Simulation summary

With SCAN0, we obtain for RbLaS2 (space group R-3m) (remark: doubtful) a calculated band gap E<sub>g</sub> of 4.42 eV. Experiment gives RbLaS2 (R-3m) a band gap of 3.84 eV (doped, band edge in photoluminescence excitation).

Calculations on tetragonal cobalt distannide (space group No. 140) with r²SCAN yield a V/N of 18.0 A^3/atom. In the lab, it shows a volume of 18.42 Å³/atom (diffraction).

Calculations on monoclinic BiSr<sub>4</sub>SbBr<sub>2</sub> (space group No. 10) (superlattice with 1/1 periodicity) with HSE yield a ΔE<sub>f</sub> of -1.58 eV atom⁻¹.

With DD-RSH-CAM, we obtain for orthorhombic ordered Sn<sub>0.5</sub>Si<sub>0.5</sub>O<sub>2</sub> (space group No. 65) an absorption edge at α = 10 μm⁻¹ of 7.425 eV, a spectral reflectance at 589 nm of 7.577 %, an optical constant n at 589 nm of 1.760, a k (589 nm) of 0.000, an optical constant n at 193 nm of 1.978 and a k (193 nm) of 0.004.

With r²SCAN, we obtain for rhombohedral ordered Cd<sub>0.5</sub>Hg<sub>0.5</sub>S (space group No. 166) a V/N of 20.7 A^3/atom.

Calculations on orthorhombic gallium(III) selenide with r2SCAN+D4 yield a V/N of 24.7 A^3/atom. As measured, Ga2Se3 (Cc) has a volume of 24.56 Å³/atom (diffraction).

With HSE, we obtain for cubic Ni<sub>8</sub>N (space group No. 225) an average DOS within approximately ±0.4 eV of the Fermi level of 0.393 states/eV per atom, a spin polarization near the Fermi level of -70.48 % and a maximum local spin moment of 0.776 Bohr magnetons.

With GGA-PBEsol, we obtain for orthorhombic ordered In<sub>0.5</sub>Ga<sub>0.5</sub>P (space group No. 65) (superlattice with 1/1 periodicity) a hole eff. mass (directional harmonic avg.) of 0.202 m₀.

Calculations on hexagonal Ir<sub>3</sub>Mn (space group No. 194) with PET-OMat-S (machine-learned potential) (remark: not the ground state) yield a ΔE<sub>f</sub> of -0.16 eV atom⁻¹.

Calculations on Sc2SeSF2 (space group P21/m) (4 + 4 superlattice) with PET-MAD-S 1.6 (machine-learned potential) yield a ΔE<sub>f</sub> of -2.95 eV atom⁻¹.

Calculations on delafossite silver indium oxide with GGA-PBEsol (remark: doubtful: the gap is so narrow that the bands may be inverted) yield a hole eff. mass (directional harmonic avg.) of 1.089 m₀.

With GGA-PBEsol, we obtain for cubic AlNb<sub>6</sub>Sb (space group No. 210) (superlattice with 2/2 periodicity) a V/N of 17.5 A^3/atom.

With mBEEF, we obtain for tetragonal Ga<sub>2</sub>Ni<sub>4</sub>FeMn (space group No. 123) (remark: doubtful: it includes the strain energy of another functional's geometry) a ΔE<sub>f</sub> of -0.38 eV atom⁻¹.

Calculations on trigonal Ga<sub>2</sub>CuNi<sub>3</sub>TiHf (space group No. 156) (superlattice with 2/2 periodicity) with PET-OMat-S (machine-learned potential) yield a V/N of 14.1 A^3/atom.

With HSEsol, we obtain for Ti2MgZnGa2 (space group P-3m1) (2 + 2 superlattice) a calculated band gap E<sub>g</sub> of 0.00 eV.

With r²SCAN, we obtain for orthorhombic Sn<sub>3</sub>Ge<sub>3</sub>S<sub>2</sub>Se<sub>2</sub>Te<sub>2</sub> (space group No. 25) (superlattice with 1/1 periodicity) a density ρ of 5.474 g cm⁻³, an avg. NN distance r<sub>NN</sub> of 2.733 angstrom, an a-axis length of 4.059 angstrom, a lattice parameter b of 5.953 angstrom, a c of 13.20 angstrom and a mean interatomic distance between germanium and its 6 nearest neighbouring atoms of 3.011 angstrom.

Calculations on monoclinic SnZrS<sub>2</sub>TeSe (space group No. 9) (superlattice with 1/1 periodicity) with GGA-PBEsol yield an average DOS within approximately ±0.4 eV of the Fermi level of 0.241 states/eV per atom.

Calculations on Zn4TeSSe2 (space group #82) (superlattice, 1/1 stacking) with MS0 yield a hole eff. mass (directional harmonic avg.) of 0.299 m₀.

With LDA, we obtain for tetragonal Al<sub>2</sub>ZnLaGe (space group No. 107) an average DOS within approximately ±0.4 eV of the Fermi level of 0.459 states/eV per atom.

With r²SCAN, we obtain for monoclinic Cu<sub>2</sub>PtAg (space group No. 10) (superlattice with 3/3 periodicity) a V/N of 14.1 A^3/atom.

With N12-SX, we obtain for cubic TiTa (space group No. 221) (superlattice with 1/1 periodicity) a V/N of 17.7 A^3/atom.

Calculations on Pb3SnSe4 (space group Pmm2) with WC yield a ΔE<sub>f</sub> of -0.58 eV atom⁻¹.

Calculations on GeSiC (space group I-4m2) with PET-OMat-S (machine-learned potential) yield a V/N of 14.2 A^3/atom.

Calculations on triclinic V<sub>2</sub>GaInO<sub>8</sub> (space group No. 2) (superlattice with 2/2 periodicity) with PET-MAD-S 1.6 (machine-learned potential) yield a V/N of 10.5 A^3/atom.